Simulation summary

At the r2SCAN level, a 2D sheet of GeBi$_{2}$Te$_{4}$ (remark: doubtful) shows an electron affinity of 4.80 eV. According to PBE, monoclinic PdAu$_{4}$ (C2/m) (under biaxial strain of +3% in the (010) plane) has a theoretical band gap of 0.00 eV. According to LDA, trigonal ordered GaTe$_{0.25}$Se$_{0.75}$ (P3m1) has a directionally averaged hole effective mass (harmonic mean) of 0.145 m_e, a Voigt–Reuss–Hill shear modulus of 17.90 GPa, an isotropic Young's modulus in the Voigt–Reuss–Hill (VRH) scheme of 45.03 GPa, a single-crystal elastic constant C11 of 95.17 GPa, a single-crystal elastic constant C12 of 25.10 GPa and a single-crystal elastic constant C13 of 10.65 GPa. At the WC level, MoPtSi (I4mm) (remark: doubtful: it includes the strain energy of another functional's geometry) shows an enthalpy of formation of -0.26 eV/atom. At the PBEsol level, monoclinic Ti$_{3}$NiSi$_{4}$ (Pm) (under biaxial strain of +0.75% in the (001) plane) shows a lattice parameter a of 4.976 Å, a lattice parameter b of 3.900 Å, a cell parameter along the c axis of 5.839 Å, a density of 4.746 g/cm³, an average nearest-neighbor distance of 2.436 Å and a smallest first-neighbour distance of nickel of 2.281 Å. According to MACE-MPA-0 (machine-learned potential), Sr2CuSbO6 (Fm-3m) (-1% uniaxial strain along [001]) has a mean atomic volume of 12.8 Å³/atom. At the PBEsol level, monoclinic PdPt$_{2}$NiSi$_{4}$ (Pm) (under an applied pressure of 2 GPa) shows a mean atomic volume of 14.0 Å³/atom. At the PBE level, tetragonal CdFeTe$_{2}$ (P$\bar{4}$m2) shows a max. atomic spin moment m$_{s}$ of 3.023 μB. According to r2SCAN, CaO (calcium oxide) has a lattice parameter a of 4.809 Å, a density of 3.349 g/cm³, an average nearest-neighbor distance of 2.405 Å, a smallest first-neighbour distance of oxygen of 2.405 Å and a maximum first-shell bond length around oxygen of 2.405 Å. Measurements on CaO (Fm-3m) find a = 4.8 Å (sodium chloride structure, 298 K) and a density of 3300 kg/m³ (cubic, 293 K). At the PBE level, orthorhombic FePt$_{3}$Ni$_{2}$ (Pmmm) (under biaxial strain of +0.5% in the (001) plane) shows a net magnetic moment μ of 0.91 μB per atom. At the GFN1-xTB (tight binding) level, GeSi3 (R3m) (remark: without LO-TO splitting) shows a highest Γ-point phonon frequency of 442 1/cm. In experiments on Si0.75Ge0.25 (diamond-type random alloy, Fd-3m), the highest zone-centre phonon is 502 cm⁻¹ (film, 300 K, Raman scattering). According to PBEsol, rhombohedral LuFe$_{2}$O$_{4}$ (R$\bar{3}$m) (ferromagnetic) has a net magnetic moment μ of 1.29 μB per atom. Measurements on LuFe2O4 (charge-ordered layered rhombohedral-derived, R-3m) find a saturation moment per atom of 0.4143 μB (magnetisation).